Simulation summary

PBE+D3(BJ) predicts that lithium chloride (LiCl) (space group P6₃mc, hexagonal) has a stiffness matrix element C33 of 37.17 GPa and a stiffness matrix element C44 of 8.50 GPa.
rev-vdW-DF2 gives Ga2TeSe (space group P3m1) a stiffness matrix element C33 of 30.55 GPa, a stiffness matrix element C44 of 10.23 GPa and a Hill-averaged Poisson ratio of 0.235.
DFT (PBE) gives CdZnTe₂ (space group R3m, rhombohedral) a stiffness matrix element C33 of 71.80 GPa, a stiffness matrix element C44 of 14.91 GPa, a Hill-averaged Poisson ratio of 0.309, a speed of sound (longitudinal, polycrystalline) of 3.325 km s⁻¹, a polycrystalline transverse sound velocity of 1.749 km s⁻¹ and a Debye temperature from elastic constants of 181.9 K.
r2SCAN+rVV10 predicts that 1T-platinum(IV) selenide (space group P-3m1, trigonal) has a stiffness matrix element C33 of 20.30 GPa, a stiffness matrix element C44 of 24.72 GPa and a Hill-averaged Poisson ratio of 0.227. As measured, PtSe2 (layered, P-3m1) has a C33 of 31.8 GPa (film, low-frequency Raman and coherent phonon spectroscopy).
DFT (PBEsol) predicts that CuAlC2O6 (space group R-3) has a stiffness matrix element C33 of 123.7 GPa and a stiffness matrix element C44 of 4.92 GPa.
PBE+D3(BJ) predicts that ZrSSe (space group P3m1, trigonal) has a stiffness matrix element C33 of 47.43 GPa and a stiffness matrix element C44 of 13.35 GPa.
DFT-LDA predicts that PbSnSe₃ (space group R3m, rhombohedral) has a stiffness matrix element C33 of 40.80 GPa and a stiffness matrix element C44 of 9.85 GPa.
DFT (PBE) gives scandium orthotantalate (ScTaO₄) (space group I-4m2, tetragonal) a stiffness matrix element C33 of 184.2 GPa, a stiffness matrix element C44 of 36.17 GPa and a direction-averaged hole mass m_h (harmonic mean) of 1.922 m0.
DFT-LDA gives rhombohedral barium metatitanate a stiffness matrix element C33 of 291.5 GPa, a stiffness matrix element C44 of 54.43 GPa, a Hill-averaged Poisson ratio of 0.290, a speed of sound (longitudinal, polycrystalline) of 6.183 km s⁻¹, a polycrystalline transverse sound velocity of 3.364 km s⁻¹ and a Debye temperature from elastic constants of 482.1 K. Experiment gives BaTiO3 (P4mm) a Poisson's ratio of 0.31 (ceramic, density 5.5 g/cm3), a longitudinal speed of sound of 5.47 km/s (ceramic, poled, along poling axis) and a transverse speed of sound of 3160 m/s (298 K, poled ceramic, constant D (piezoelectrically stiffened)).
r2SCAN meta-GGA gives CdHgTe2 (space group P-4m2) a stiffness matrix element C33 of 51.08 GPa, a stiffness matrix element C44 of 19.98 GPa, a Hill-averaged Poisson ratio of 0.345, a speed of sound (longitudinal, polycrystalline) of 2.976 km s⁻¹, a polycrystalline transverse sound velocity of 1.449 km s⁻¹ and a Debye temperature from elastic constants of 147.6 K.
DFT (PBEsol) predicts that H₄PF (space group P6₃mc, hexagonal) has a stiffness matrix element C33 of 5.64 GPa, a stiffness matrix element C44 of 1.01 GPa, a Hill-averaged Poisson ratio of 0.382, a speed of sound (longitudinal, polycrystalline) of 2.248 km s⁻¹, a polycrystalline transverse sound velocity of 0.983 km s⁻¹ and a Debye temperature from elastic constants of 117.8 K.
DFT (PBE) gives GaAlP2 (space group P-4m2) (on the lattice of GaAlAs2) a stiffness matrix element C33 of 87.61 GPa and a stiffness matrix element C44 of 50.31 GPa.
DFT (PBEsol) gives Ba2TiO4 (space group I4/mmm) (on the lattice of Sr2TiO4) a stiffness matrix element C33 of 399.7 GPa and a stiffness matrix element C44 of 19.39 GPa.
DFT-LDA predicts that Zr₂S₃Se (space group P3m1, trigonal) has a stiffness matrix element C33 of 51.62 GPa and a stiffness matrix element C44 of 14.11 GPa.
GFN1-xTB (tight binding) gives PbSi₅N₈ (space group R-3m, rhombohedral) a stiffness matrix element C33 of 422.7 GPa and a stiffness matrix element C44 of 153.5 GPa.
rVV10 predicts that GeCr₂SiSe₆ (space group R3, rhombohedral) has a stiffness matrix element C33 of 37.64 GPa, a stiffness matrix element C44 of 8.02 GPa, a highest spin magnetic moment among all atomic sites of 2.842 μB and a Hill-averaged Poisson ratio of 0.277.
DFT (PBE) predicts that Cs₃NbO₈ (space group I-42m, tetragonal) has a stiffness matrix element C33 of 30.65 GPa, a stiffness matrix element C44 of 7.95 GPa, a Hill-averaged Poisson ratio of 0.321, a speed of sound (longitudinal, polycrystalline) of 2.967 km s⁻¹, a polycrystalline transverse sound velocity of 1.522 km s⁻¹ and a Debye temperature from elastic constants of 186.7 K.
DFT-LDA gives SiGe (space group P3m1, trigonal) a stiffness matrix element C33 of 188.2 GPa and a stiffness matrix element C44 of 47.18 GPa.
DFT (PBE) predicts that Cd₂SSe (space group P3m1, trigonal) has a stiffness matrix element C33 of 79.30 GPa, a stiffness matrix element C44 of 13.51 GPa, a Hill-averaged Poisson ratio of 0.351, a speed of sound (longitudinal, polycrystalline) of 3.737 km s⁻¹, a polycrystalline transverse sound velocity of 1.790 km s⁻¹ and a Debye temperature from elastic constants of 196.5 K.
DFT (PBEsol) predicts that HgZnS₂ (space group R3m, rhombohedral) has a stiffness matrix element C33 of 121.2 GPa, a stiffness matrix element C44 of 20.56 GPa, a Hill-averaged Poisson ratio of 0.349, a speed of sound (longitudinal, polycrystalline) of 3.954 km s⁻¹, a polycrystalline transverse sound velocity of 1.905 km s⁻¹ and a Debye temperature from elastic constants of 226.8 K.
DFT-LDA predicts that Al₃PAsSb (space group P3m1, trigonal) has a stiffness matrix element C33 of 142.5 GPa, a stiffness matrix element C44 of 34.83 GPa, a Hill-averaged Poisson ratio of 0.261, a hardness (Vickers, empirical estimate) of 6.033 GPa, a speed of sound (longitudinal, polycrystalline) of 5.819 km s⁻¹ and a polycrystalline transverse sound velocity of 3.310 km s⁻¹.
optB88-vdW predicts that ScInN₂ (space group P3m1, trigonal) has a stiffness matrix element C33 of 164.9 GPa and a stiffness matrix element C44 of 45.50 GPa.
PBE+D3 predicts that CsRbH2 (space group R-3m) has a stiffness matrix element C33 of 18.46 GPa, a stiffness matrix element C44 of 8.69 GPa, a Hill-averaged Poisson ratio of 0.187, a speed of sound (longitudinal, polycrystalline) of 2.541 km s⁻¹, a polycrystalline transverse sound velocity of 1.577 km s⁻¹ and a Debye temperature from elastic constants of 166.7 K.
revPBE+D3(BJ) predicts that anti-CdI2-type disilver monofluoride has a stiffness matrix element C33 of 226.1 GPa, a stiffness matrix element C44 of 19.72 GPa, a Hill-averaged Poisson ratio of 0.380, a speed of sound (longitudinal, polycrystalline) of 3.822 km s⁻¹, a polycrystalline transverse sound velocity of 1.679 km s⁻¹ and a Debye temperature from elastic constants of 231.1 K.
PBE+D3(BJ) gives 1T-PtS2 (space group P-3m1) (on the lattice of PtSe2) a stiffness matrix element C33 of 8.04 GPa and a stiffness matrix element C44 of 22.23 GPa.
DFT (PBEsol) predicts that Zn₃CdSnSiO₈ (space group R3m, rhombohedral) has a stiffness matrix element C33 of 218.1 GPa, a stiffness matrix element C44 of 31.54 GPa, a Hill-averaged Poisson ratio of 0.417, a speed of sound (longitudinal, polycrystalline) of 5.744 km s⁻¹, a polycrystalline transverse sound velocity of 2.166 km s⁻¹ and a Debye temperature from elastic constants of 327.3 K.
DFT (PBEsol) predicts that delta-tungsten monocarbide (at the lattice parameters of WN) has a stiffness matrix element C33 of 979.7 GPa, a stiffness matrix element C44 of 341.1 GPa, a Hill-averaged Poisson ratio of 0.213, a speed of sound (longitudinal, polycrystalline) of 7.341 km s⁻¹, a polycrystalline transverse sound velocity of 4.433 km s⁻¹ and a Debye temperature from elastic constants of 675.8 K. Experiment gives unstrained WC (P-6m2) a C33 of 972 GPa (single crystal, ultrasonic pulse-echo), a C44 of 328 GPa (single crystal, ultrasonic pulse-echo), a Poisson's ratio of 0.22 (298 K), a longitudinal speed of sound of 6900 m/s and a transverse speed of sound of 4.18 km/s (ultrasonic). Experiment gives unstrained WC (hexagonal, P-6m2) a Debye temperature of 493 K (calorimetric, computed per mole of metal atoms, not per mole of all atoms, low-temperature specific heat).
DFT (PBEsol) gives Zr2CAl MAX phase (space group P63/mmc) a stiffness matrix element C33 of 236.6 GPa, a stiffness matrix element C44 of 93.78 GPa, a Hill-averaged Poisson ratio of 0.205, a speed of sound (longitudinal, polycrystalline) of 6.953 km s⁻¹, a polycrystalline transverse sound velocity of 4.234 km s⁻¹ and a Debye temperature from elastic constants of 541.5 K.
DFT (PBE) predicts that hexagonal diamond Sn (space group P63/mmc) has a stiffness matrix element C33 of 78.31 GPa, a stiffness matrix element C44 of 17.39 GPa, a Hill-averaged Poisson ratio of 0.255, a hardness (Vickers, empirical estimate) of 3.209 GPa, a speed of sound (longitudinal, polycrystalline) of 3.469 km s⁻¹ and a polycrystalline transverse sound velocity of 1.990 km s⁻¹. Measurements on Sn (I41/amd) find a Poisson's ratio of 0.36, a Vickers hardness of 5 kgf/mm², or 0.049 GPa (typical value), a longitudinal speed of sound of 3.32 km/s (293 K, isotropic solid) and a transverse speed of sound of 1.67 km/s (polycrystal, 295 K).
DFT (PBE) gives wurtzite copper monoiodide (space group P6₃mc, hexagonal) a stiffness matrix element C33 of 72.81 GPa, a stiffness matrix element C44 of 12.25 GPa, a Hill-averaged Poisson ratio of 0.331, a speed of sound (longitudinal, polycrystalline) of 3.239 km s⁻¹, a polycrystalline transverse sound velocity of 1.629 km s⁻¹ and a Debye temperature from elastic constants of 178.9 K. As measured, CuI (zincblende, F-43m) has a longitudinal speed of sound of 2.797 km/s (single crystal, 300 K, Hill average of single-crystal constants, ultrasonic pulse) and a Debye temperature of 181 K.
DFT (PBEsol) predicts that β-Si3N4 (space group P63/m) has a stiffness matrix element C33 of 532.0 GPa, a stiffness matrix element C44 of 96.68 GPa, a Hill-averaged Poisson ratio of 0.291, a hardness (Vickers, empirical estimate) of 17.80 GPa, a speed of sound (longitudinal, polycrystalline) of 11.21 km s⁻¹ and a polycrystalline transverse sound velocity of 6.089 km s⁻¹. In the lab, it shows a C33 of 600 GPa (β, single crystal, single-crystal grains in sintered ceramic), a C44 of 124 GPa (β, whiskers), a Poisson's ratio of 0.26 (ceramic, hot-pressed, 0% open porosity), a Knoop hardness of 17.2 GPa (ceramic, hot-pressed, 100 g load) and a longitudinal speed of sound of 10600 m/s, or 10.6 km/s (β, ceramic, sintered, acicular grains in fine-grained matrix). In the lab, Si3N4 (phase not stated) shows a transverse speed of sound of 6.2 km/s.
DFT (PBEsol) predicts that matlockite-type BaFCl has a stiffness matrix element C33 of 67.87 GPa, a stiffness matrix element C44 of 20.29 GPa, a Hill-averaged Poisson ratio of 0.312, a speed of sound (longitudinal, polycrystalline) of 4.017 km s⁻¹, a polycrystalline transverse sound velocity of 2.099 km s⁻¹ and a Debye temperature from elastic constants of 246.7 K. In the lab, it shows a C33 of 65.6 GPa (sound velocities) and a C44 of 20.4 GPa (sound velocities).